We ran PBEsol on ScGaAlN3 [I4mm] (-3% biaxial strain in the (001) plane, other dimensions held) and found that its avg. NN distance rNN is 2.020 Å, its shortest Sc–X distance (X in the first shell) is 2.092 Å and its longest Sc bond length in the first coordination shell is 2.183 Å.

We ran PBEsol on cubic In3Lu [Pm-3m, cubic] (-3.6% (001) biaxial strain) and found that its mean atomic volume is 22.0 Å³ per atom. As measured, unstrained In3Lu (Pm-3m) has a volume of 23.59 Å³/atom (diffraction).